When Ir5GaAl4 in P4/mmm (+4.5% shear strain between [110] and [001]) is calculated with HSE12s, the density of states N(E) averaged over approximately EF ± 0.2 eV is 0.182 states/eV per atom, the total energy per atom referenced to zero strain is 11.62 meV atom⁻¹ and the τ is 6.185 GPa.
When Ir3 Mo1 Ta4 in I4/mmm (at the lattice parameters of Zr₄MoIr₃) is calculated with MVS (remark: doubtful: a control may not isolate what it is meant to, or may not be quite as described), the density of states N(E) averaged over approximately EF ± 0.2 eV is 1.067 states/eV per atom.
We ran PBEsol on Ni2 Pt1 in P3̄m1 (at the lattice parameters of Ir₂Pt) and found that its density of states N(E) averaged over approximately EF ± 0.2 eV is 1.899 states/eV per atom, its Fermi-surface average of vF is 2.384 10⁵ m/s, its spin polarization near the Fermi level is -78.05 %, its polycrystalline shear modulus in the Voigt-Reuss-Hill approximation is 55.39 GPa, its VRH-averaged elastic modulus E is 139.1 GPa and its elastic stiffness constant C11 is 210.9 GPa.
When S1 Se3 Sn1 W1 in Pm is calculated with r2SCAN, the density of states N(E) averaged over approximately EF ± 0.2 eV is 0.225 states/eV per atom.
We ran HISS on Al1 B4 N1 P4 in R3m (pressure: 10 GPa) and found that its density of states N(E) averaged over approximately EF ± 0.2 eV is 0.115 states/eV per atom.
When C15 ZrCo2 in Fd-3m (+1.5% biaxial strain in the (001) plane, other dimensions held) is calculated with LDA, the density of states N(E) averaged over approximately EF ± 0.2 eV is 1.323 states/eV per atom.
We ran rev-vdW-DF2 on Ag9 Zn1 in Pmmm (remark: doubtful: the k-mesh, or the interpolation on it, may be too coarse) and found that its density of states N(E) averaged over approximately EF ± 0.2 eV is 0.280 states/eV per atom.
We ran r2SCAN+D3(BJ) on S6 Ti1 W2 in P6̄m2 and found that its density of states N(E) averaged over approximately EF ± 0.2 eV is 0.177 states/eV per atom.
We ran PBEsol on Fe4 Ni1 Pt1 in P6/mmm (ε_biax = +2% in the (0001) plane) and found that its density of states N(E) averaged over approximately EF ± 0.2 eV is 1.373 states/eV per atom, its spin polarization near the Fermi level is 20.92 %, its highest spin magnetic moment among all atomic sites is 2.025 μ_B, its orbital part of the moment on the most strongly magnetic element is 0.061 μ_B, its total energy per atom referenced to zero strain is 12.62 meV atom⁻¹ and its average in-plane stress (tensile positive) is 8.448 GPa.
We ran PBEsol on CuZr2Sb3 in P-4m2 (+1% biaxial strain in the (001) plane) and found that its density of states N(E) averaged over approximately EF ± 0.2 eV is 0.573 states/eV per atom, its total energy per atom referenced to zero strain is 2.021 meV atom⁻¹ and its average in-plane stress (tensile positive) is 1.639 GPa.
We ran r2SCAN on Au2 Ni1 Sn4 in C2/m and found that its density of states N(E) averaged over approximately EF ± 0.2 eV is 0.369 states/eV per atom.
When Ge1 In4 Ti5 in P4/mmm is calculated with HSE06, the density of states N(E) averaged over approximately EF ± 0.2 eV is 0.423 states/eV per atom.
When V3Zn in Pm-3m (on the lattice of V3Ag) is calculated with r2SCAN, the density of states N(E) averaged over approximately EF ± 0.2 eV is 0.808 states/eV per atom, the Fermi-surface average of vF is 3.169 10⁵ m/s, the spin polarization near the Fermi level is -7.56 % and the highest spin magnetic moment among all atomic sites is 0.540 μ_B.
When Zr4CrCN4 in I4mm is calculated with r2SCAN, the density of states N(E) averaged over approximately EF ± 0.2 eV is 0.263 states/eV per atom, the spin polarization near the Fermi level is 8.48 % and the highest spin magnetic moment among all atomic sites is 3.143 μ_B.
When α-As (pressure: 2 GPa) is calculated with rVV10, the density of states N(E) averaged over approximately EF ± 0.2 eV is 0.087 states/eV per atom.
When Ir1 Mg1 Sc2 in P4/mmm (+1% biaxial (110) strain at constant perpendicular cell length) is calculated with HSE12s, the density of states N(E) averaged over approximately EF ± 0.2 eV is 0.353 states/eV per atom and the Fermi-surface average of vF is 6.736 10⁵ m/s.
When Ni3InSnS2 in R-3m (+1.5% biaxial strain in the (0001) plane) is calculated with r2SCAN, the density of states N(E) averaged over approximately EF ± 0.2 eV is 0.453 states/eV per atom, the total energy per atom referenced to zero strain is 3.268 meV atom⁻¹ and the average in-plane stress (tensile positive) is 2.092 GPa.
We ran PBEsol+SOC on Fe1 Ga1 Pt2 in I4/mmm and found that its density of states N(E) averaged over approximately EF ± 0.2 eV is 0.854 states/eV per atom, its highest spin magnetic moment among all atomic sites is 2.876 μ_B and its maximum magnitude of the site-projected orbital moment is 0.039 μ_B.
We ran LAK on S1 Zr1 in P4/nmm and found that its density of states N(E) averaged over approximately EF ± 0.2 eV is 0.643 states/eV per atom and its Fermi-surface average of vF is 4.694 10⁵ m/s.
We ran LDA (VWN) on Ba1 Nb1 O6 Sr1 Ta1 in F4̄3m and found that its density of states N(E) averaged over approximately EF ± 0.2 eV is 0.259 states/eV per atom.
We ran r2SCAN on rocksalt GaTe (ε = +1% along [110], all other strain components zero) and found that its density of states N(E) averaged over approximately EF ± 0.2 eV is 0.399 states/eV per atom, its Fermi-surface average of vF is 11.29 10⁵ m/s, its total energy per atom referenced to zero strain is 0.560 meV atom⁻¹ and its σ (uniaxial, tension positive) is 0.780 GPa.
When Ta5AlC2 in P-6m2 (on the lattice of Hf5AlC2) is calculated with r2SCAN, the density of states N(E) averaged over approximately EF ± 0.2 eV is 0.617 states/eV per atom.
We ran PBEsol on Cu5 Ga1 Zn2 in I4/mmm (ε = +3.6% along [110], all other strain components zero) and found that its density of states N(E) averaged over approximately EF ± 0.2 eV is 0.289 states/eV per atom, its total energy per atom referenced to zero strain is 8.876 meV atom⁻¹ and its σ (uniaxial, tension positive) is 6.480 GPa.
We ran LDA+SOC on Al3 Np1 in Pm3̄m (ε = +4.5% along [110], all other strain components zero) (remark: not the ground state) and found that its density of states N(E) averaged over approximately EF ± 0.2 eV is 1.416 states/eV per atom, its highest spin magnetic moment among all atomic sites is 2.952 μ_B and its maximum magnitude of the site-projected orbital moment is 3.143 μ_B. Experimentally, unstrained Al3 Np1 (Pm-3m) has an ordered moment of 1.3 μB (polycrystal, for Np, neutron diffraction and 237Np Mössbauer spectroscopy).